DFT results

Mg5S4Te (I-4m2)
functional: r2SCAN
mean atomic volume: 25 Å³ per atom

Ti-V-W compound TiV4W (F-43m), under biaxial strain of -2% in the (001) plane
functional: SevenNet-l3i5 (machine-learned potential)
mean atomic volume: 14 Å³ per atom

K2TaBiO6 (Fm-3m)
functional: rev-vdW-DF2
mean atomic volume: 14 Å³ per atom

Nb3TiC2Ge2 (P3m1)
functional: r2SCAN
mean atomic volume: 14 Å³ per atom

rhombohedral S (R-3), at 2 GPa
functional: LDA
mean atomic volume: 19 Å³ per atom
measured: S (R-3) at ambient pressure: volume 24.10 Å³/atom (diffraction)

gallium mononitride (R3m)
functional: CAM-B3LYP
mean atomic volume: 11 Å³ per atom
measured: GaN (P63mc): volume 11.52 Å³/atom (diffraction)

ordered Ba0.5Sr0.5Ca2LaNi (I4/mmm)
functional: OFR2
mean atomic volume: 36 Å³ per atom

Al5PBi2Sb2 (R3m), under biaxial strain of +1.6% in the (0001) plane
functional: GAM
mean atomic volume: 31 Å³ per atom

Al-Ni compound Al3Ni2 (Immm)
functional: r²SCAN+rVV10
mean atomic volume: 13 Å³ per atom

ordered Cs0.5Rb0.5H2N (Pm)
functional: PET-MAD-S 1.6+D3(BJ) (machine-learned potential)
mean atomic volume: 16 Å³ per atom

fluorite-type PtAl2 (Fm-3m), -2.4% uniaxial strain along [001]
functional: HSE12s
mean atomic volume: 17 Å³ per atom
measured: unstrained PtAl2 (Fm-3m): volume 17.20 Å³/atom (diffraction)

α-mercury(II) sulfide, under biaxial strain of +0.8% in the (11-20) plane
functional: rVV10
mean atomic volume: 25 Å³ per atom
measured: unstrained HgS (P3221): volume 23.55 Å³/atom (diffraction)

Ni2AuSn (Cmcm)
functional: MACE-MPA-0 (machine-learned potential)
mean atomic volume: 15 Å³ per atom

MgPt2In (I4/mmm), -1.5% biaxial strain in the (001) plane
functional: r²SCAN-L
mean atomic volume: 17 Å³ per atom

ordered In0.25Ga0.25Al0.5P (P3m1)
functional: PBEsol
mean atomic volume: 22 Å³ per atom

AlSnTe3 (aluminum tin telluride) (P-31m), under biaxial strain of -1% in the (0001) plane
functional: rVV10
mean atomic volume: 33 Å³ per atom

palladium diselenide (Pbca), uniaxial strain ε = +1% along [100]
functional: PBEsol
mean atomic volume: 19 Å³ per atom
measured: unstrained PdSe2 (Pbca): volume 21.20 Å³/atom (diffraction)

CuAgSO4 (I-4)
functional: r2SCAN
mean atomic volume: 13 Å³ per atom

Ta3MoGa2C2 (tantalum molybdenum gallium carbide) (P3m1)
functional: r²SCAN+SOC
mean atomic volume: 14 Å³ per atom

Li2LaAlO4 (lithium lanthanum aluminum oxide) (I-42m)
functional: MACE-MPA-0 (machine-learned potential)
mean atomic volume: 12 Å³ per atom

CaCdZn2Se4 (calcium cadmium zinc selenide) (Pmm2)
functional: r2SCAN
mean atomic volume: 27 Å³ per atom

Rh-Pt compound RhPt5 (Cmmm), under biaxial strain of -3% in the (010) plane
functional: HSE06
mean atomic volume: 15 Å³ per atom

ordered Cd0.4Zn0.6S0.4Se0.6 (R3m)
functional: PET-OMAD-S (machine-learned potential)
mean atomic volume: 23 Å³ per atom

ordered Hg0.75Zn0.25S0.5Te0.5 (Pmm2)
functional: BEEF-vdW
mean atomic volume: 31 Å³ per atom

Al2Ga4As3Sb3 (P3m1)
functional: PBEsol
mean atomic volume: 26 Å³ per atom

Hf3SnO8 (hafnium tin oxide) (P-43m)
functional: r2SCAN
mean atomic volume: 11 Å³ per atom

Ta-Mo compound TaMo (Cmme)
functional: r²SCAN+SOC
mean atomic volume: 17 Å³ per atom

As2SeSBr2 (Pm)
functional: rVV10
mean atomic volume: 27 Å³ per atom

BaAuZn2 (R-3m)
functional: vdW-DF-cx
mean atomic volume: 24 Å³ per atom

TiMo2Sb (titanium molybdenum antimonide) (P42/mmc)
functional: r2SCAN
mean atomic volume: 17 Å³ per atom

Ti3TaGa2N2 (titanium tantalum gallium nitride) (P3m1)
functional: PBEsol
mean atomic volume: 13 Å³ per atom

ScCuSnS3 (Ama2)
functional: PBEsol
mean atomic volume: 19 Å³ per atom